With DFT (LDA), we obtain for SBr in Aea2, #41 (remark: doubtful: it relaxed to a cell whose proportions differ from the given one's by over 8%) a cell volume per atom of 24 Å^3/atom. Experiment gives SBr (Aea2) a volume of 30.02 Å³/atom (diffraction). With DFT (PBEsol), we obtain for Al₂YScO₆ in P3̄m1, #164 a cell volume per atom of 11 Å^3/atom. Calculations on GaAuTe₂ in R3̄m, #166 with DFT (PBE) yield a cell volume per atom of 25 Å^3/atom. With DFT (LDA), we obtain for L10 PtFe (biaxially strained by -1% in the (001) plane) a cell volume per atom of 13 Å^3/atom. Experimentally, unstrained PtFe (P4/mmm) has a volume of 13.70 Å³/atom (diffraction). Calculations on CdAg₃ in Pnnm, #58 (biaxially strained by +1% in the (100) plane) with PET-OMat-S (machine-learned potential) yield a cell volume per atom of 19 Å^3/atom. With DFT (PBE), we obtain for InNaS₂ in R3̄m, #166 a cell volume per atom of 22 Å^3/atom. When it is measured, the volume is 20.76 Å³/atom (diffraction). With PBE+D3(BJ), we obtain for lithium formate monohydrate (LiCH₃O₃) (P = 2 GPa) a cell volume per atom of 9 Å^3/atom. Calculations on NiLaSi in I4₁md, #109 (biaxially strained by -1.5% in the (001) plane) with PET-OMat-S (machine-learned potential) yield a cell volume per atom of 20 Å^3/atom.